DFT results

[PBEsol] FeCoNi (I4mm): lattice constant a = 2.452 Å, lattice constant c = 10.64 Å, density = 9.003 g/cm³, mean distance to the nearest neighbour = 2.451 Å, shortest distance between two atoms = 2.450 Å
[PBE] MgSnCTe (R3m), (11-20)-oriented surface, d_slab = 7.8 Å: computed band gap = 0.21 eV
[HSE03] antifluorite Na2S (Fm-3m), (111) surface, 7.5 Å film: computed band gap = 3.07 eV
[PBE] Ta3Ti (Cmmm), (010)-oriented surface, d_slab = 9.3 Å: work function = 4.67 eV
[PBEsol] ordered Sn0.5Si0.5C (P3m1), neutral carbon vacancy (site 1 of 6), 36-atom supercell: largest shift of a host atom = 0.155 Å
[PBE] BaSeS (Cc), (010)-oriented surface, d_slab = 4.9 Å: computed band gap = 1.68 eV
[MACE-MPA-0 (machine-learned potential)] BaSn (Cmcm), (001)-oriented surface, d_slab = 14.2 Å: surface energy = 0.47 J/m2
[r2SCAN] CsCdBr3 (P63/mmc): lattice constant a = 7.753 Å, lattice constant c = 6.764 Å, density = 4.575 g/cm³, mean distance to the nearest neighbour = 3.009 Å, shortest distance between two atoms = 2.792 Å; vs experimental value: a = 7.675, c = 6.722 Å (X-ray diffraction), density = 4.77 g/cm³ (hexagonal)
[PBEsol] LiInTe2 (P3m1): lattice constant a = 4.506 Å, lattice constant c = 7.278 Å, density = 4.891 g/cm³, mean distance to the nearest neighbour = 2.711 Å, shortest distance between two atoms = 2.638 Å; vs experimental value: LiInTe2 (tetragonal, I-42d): density = 4.87 g/cm³
[SevenNet-0 (machine-learned potential)] InAlS3 (R32), Zn substituting for Al, 1 in 6: substitution energy = 1.50 eV
[r2SCAN] TiSi (Cmmm): density of states within about 0.4 eV of the Fermi level = 0.551 states/eV per atom
[r2SCAN] Mg4SnSiO8 (F-43m), neutral oxygen vacancy (next to 1 Si), 28-atom supercell: largest shift of a host atom = 0.103 Å
[HSE06@PBE] sphalerite ZnTe, (110)-oriented surface, d_slab = 10.9 Å: electron affinity = 3.29 eV; vs experimental value: ZnTe (zincblende, F-43m): electron affinity = 3.53 eV
[LDA] Na3SbS4 (I-43m), (001) surface, 7.1 Å film: electron affinity = 4.20 eV
[PBE+D3(BJ)] LiO4I (I41/a), nanosheet, 3-layer slab: cleavage energy = 0.40 J/m2
[PBE+D3(BJ)] ordered W0.5Mo0.5S2 (Cm): lattice constant a = 12.15 Å, lattice constant b = 3.155 Å, lattice constant c = 5.465 Å, density = 6.540 g/cm³, mean distance to the nearest neighbour = 2.402 Å, β of the conventional cell = 98.63 °
[GLLB-SC] Mo2S3Te (Cm), sheet, 1 layer: mean electron mass = 0.48 m_e
[PBEsol] BaSrTiMnO6 (Pmmm): net moment = 0.30 μB/atom
[PBE] V3Co2NiSi3 (P3m1): density of states within about 0.4 eV of the Fermi level = 0.582 states/eV per atom, spin polarisation near the Fermi level = 11.50 %, largest spin moment on one atom = 0.340 μB
[PBE+D3] InGaSSe (R3m), nanosheet, thickness 1 layer: energy of formation = -0.56 eV/atom
[RPBE] SnSiO4 (Pmn21), (100) surface, 9.0 Å film: electron affinity = 5.79 eV
[PBE] GaAlAsSb (P3m1): energy of formation = -0.27 eV/atom
[r2SCAN] IrCo2Ni, thin (100)-oriented layer, t_film ≈ 10 Å, surface ∥ parent {100}_tet, Rh replacing the outermost Co: density of states within about 0.2 eV of the Fermi level = 0.993 states/eV per atom, spin polarisation near the Fermi level = -39.35 %, largest spin moment on one atom = 2.067 μB
[LAK] Hf4C3N (Pm-3m): density of states within about 0.4 eV of the Fermi level = 0.151 states/eV per atom
[PET-OMAD-S (machine-learned potential)] InGa4AlN6 (P3): energy of formation = -0.65 eV/atom
[HSE06@PBE] HfPt2Se6 (C2/m), nanosheet, 2-layer slab: computed smallest direct gap = 1.304 eV
[PBE] ZnAl2Se4 (I-4), neutral Zn-on-Al antisite (site 2 of 2), 35-atom cell: computed widest gap near the Fermi level = 2.080 eV, computed gap between filled and empty levels = 0.000 eV; vs experimental value: undoped ZnAl2Se4 (I-4): band gap = 3.5 eV (single crystal, 298 K)
[PBE] HfVN2 (P-6m2), (11-20) surface, 5.9 Å film: work function = 3.74 eV
[PBE] TiNbN2 (I41/amd), (001)-oriented surface, d_slab = 10.7 Å: density of states within about 0.2 eV of the Fermi level = 0.488 states/eV per atom
[PBEsol] SnPbGe6S3Se5, nanosheet: hole mass (harmonic mean over directions) = 0.390 m_e
[PET-MAD-S 1.6 (machine-learned potential)] PtPdGeSi (Pmn21), (100) surface, 5.4 Å film: surface energy = 1.36 J/m2
[PBE] LiPt2Sn (P63/mmc), nickel dopant on a lithium site, site fraction 1/8: lattice constant a = 4.497 Å, lattice constant c = 8.190 Å, mean distance from the doped site to its 14 nearest neighbours = 3.052 Å, change in volume per atom = -0.716 %